Computed values

| crystal | space group | system | theory | remark | result | observed |
|---|---|---|---|---|---|---|
| TiNiGeSi | Pmn21, #31 | - | PBE | - | mean atomic volume 14 A^3/atom | - |
| 3R-WS2 | R3m | sheet, 1 layer | SevenNet-l3i5+D3(BJ) (machine-learned potential) | - | cleaving energy 0.6 J/m2 | - |
| Zr2CSn MAX phase | - | B atom occupying a C lattice site (B_C), 1-in-8 replacement | r2SCAN | - | DOS within ~0.4 eV of EF 0.362 states/eV per atom | - |
| MgZnSe2 | P4/mmm | (110) surface, 10.9 Å film | r2SCAN | - | CBM depth below vacuum 5.1 eV | - |
| TaMoCN | P3m1, #156 | (11-20) surface, 5.9-Å-thick slab | revPBE | doubtful: it includes the strain energy of another functional's geometry | surface energy σ 2.2 J/m2 | - |
| CsScCl3 | Pm-3m, #221 | - | PBEsol | - | mean atomic volume 26 A^3/atom | CsScCl3 (P63/mmc): volume = 28.28 Å³/atom (diffraction) |
| In5GaTe2Se4 | - | sheet | HSE06@PBE | - | computed Eg 1.8 eV | - |
| TiHfCN | R3m, #160 | neutral H interstitial (H_i), relative to the pure elements, supercell of 28 atoms | MACE-MPA-0 (machine-learned potential) | - | defect formation enthalpy ΔHf 1.0 eV | - |
| delafossite CuYO2 | R-3m, #166 | Cd atom occupying a Cu lattice site (Cd_Cu), dopant: Cd, 14.3% | PBEsol | - | computed largest energy gap near the Fermi level 1.335 eV; computed E_gap (HOMO-LUMO) 0.000 eV | undoped CuYO2 (phase not stated): optical gap = 3.5 eV |
| Mg2SnSiO6 | R3, #146 | Cu atom occupying a Mg lattice site (Cu_Mg) (site 1 of 2), 1-in-8 replacement | PBEsol | - | net spin magnetization integrated over the cell 0.999 μB; maximum spin magnetic moment on a single atom 0.617 μB | - |
| tin(II) selenide | - | 2D sheet | revPBE | - | IP 4.5 eV | - |
| Co5Pd2 | C2/m, #12 | - | PBE | - | mean atomic volume 12 A^3/atom | - |
| Au3Cu | Pm-3m | (111) surface, 11.5 Å film | PBEsol | doubtful | DOS within ~0.2 eV of EF 0.409 states/eV per atom | - |
| ZrSnS4 | Imma | (110) surface, 7.6 Å film | LDA | - | surface energy σ 0.5 J/m2 | - |
| AlCu | R-3m, #166 | (11-20) surface, 9.7-Å-thick slab | PBE | - | surface energy σ 1.1 J/m2 | - |
| V6FeNi | Pm-3, #200 | - | revPBE | - | DOS within ~0.4 eV of EF 1.039 states/eV per atom | - |
| NaCrSe2 | R-3m | (11-20) surface, 7.4 Å film | r2SCAN | - | IP 4.6 eV | - |
| Heusler Co2ZnGe | - | (110) surface, 8.0-Å-thick slab | PBEsol | - | average nearest-neighbor distance 2.409 Å; film thickness (nucleus to nucleus) 6.586 Å; separation of the closest pair of atoms 2.368 Å | - |
| SrCaF4 | P4/mmm, #123 | Lu atom occupying a Ca lattice site (Lu_Ca), 1-in-4 replacement | PET-OMat-S (machine-learned potential) | - | substitutional energy 1.7 eV | - |
| CdSiCl6 | R3 | sheet, 2 layers | HSE06 | - | computed Eg 5.1 eV | - |
| antimony(III) sulfide | C2/m, #12 | 2D sheet, thickness of 2 layers | PBE | - | IP 5.7 eV | - |
| Mg7ZnO8 | P2/m, #10 | neutral Mg-site vacancy (V_Mg) (site 2 of 5), cell size N_atoms = 32 | r2SCAN | - | net spin magnetization integrated over the cell 2 μB; maximum spin magnetic moment on a single atom 0.278 μB | - |
| alpha-V2O5 | Pmmn | sheet, 2 layers | PBE+D3(BJ) | - | IP 8.8 eV | - |
| Mg2SnPCl3 | P4/mmm, #123 | - | LDA | - | DOS within ~0.4 eV of EF 0.131 states/eV per atom | - |